DFT results

orthorhombic CdSbSnI (space group Pmmn) was studied in r2SCAN, where its theoretical E_gap equals 0.00 eV.

Within HSE06@PBE, monoclinic CdPTe3 (space group C2/m) is found to have a theoretical E_gap of 0.90 eV.

monoclinic In4Ga2P5As (space group Pm) (-2% biaxial strain in the (100) plane) was studied in PBE, where its theoretical E_gap equals 0.34 eV.

Within HSE06@PBE, wurtzite GaN (space group P63mc) (+3.6% biaxial strain in the (11-20) plane, other dimensions held) is found to have a theoretical E_gap of 2.46 eV. Experiment gives unstrained GaN (hexagonal, P63mc) a band gap of 3.4 eV.

Within PBEsol, BaHF (space group F-43m) is found to have a theoretical E_gap of 3.64 eV.

Within r2SCAN, rock-salt burnt lime (space group Fm-3m) (at 12 GPa) is found to have a theoretical E_gap of 4.15 eV. In experiments on CaO (Fm-3m) at ambient pressure, the band gap is 7.0 eV.

Within rev-vdW-DF2, orthorhombic ZnGePAs (space group I2_12_12_1) (+1% uniaxial strain along [010]) is found to have a theoretical E_gap of 0.35 eV.

rutile germanium(IV) oxide (-1% uniaxial strain along [001]) was studied in HSE06@PBE, where its theoretical E_gap equals 3.58 eV. Experimentally, unstrained GeO2 (rutile, P42/mnm) has a band gap of 4.68 eV (10 K, optical absorption).

rhombohedral Zn3S2Se (space group R3) was studied in HSE06@PBE, where its theoretical E_gap equals 2.87 eV.

Within HSE06@PBE, orthorhombic InAl2P3 (space group Pmm2) (+3% uniaxial strain along [010]) is found to have a theoretical E_gap of 2.05 eV.

trigonal ordered WS1.5Se0.5 (space group P3m1) (-1% biaxial strain in the (0001) plane) was studied in GW (G₀W₀@PBE) (remark: doubtful), where its theoretical E_gap equals 1.31 eV.

Within PBEsol, PdCoGe (space group P63/mmc) (remark: not the ground state) is found to have a theoretical E_gap of 0.00 eV.

Within PBE, hexagonal W6MoN7 (space group P-6m2) is found to have a theoretical E_gap of 0.00 eV.

tetragonal ordered Hf0.5Ti0.5O2 (space group P-4m2) was studied in PBEsol+U, where its theoretical E_gap equals 2.85 eV. In experiments on Hf0.5Ti0.5O2 (orthorhombic, Pbcn), the optical gap is 3.42 eV (nanostructure, nanocrystalline sputtered film, allowed indirect transition, optical transmission).

Within HSE06@PBE, monoclinic ordered Si2.5Ge0.5N4 (space group Pm) (-1.5% uniaxial strain along [100]) is found to have a theoretical E_gap of 5.44 eV.

Within PBE+D3(BJ), kesterite Cu2ZnSnSe4 (space group I-4) (-0.75% biaxial strain in the (001) plane) is found to have a theoretical E_gap of 0.00 eV. In experiments on unstrained Cu2ZnSnSe4 (I-4), the band gap is 1.0 eV.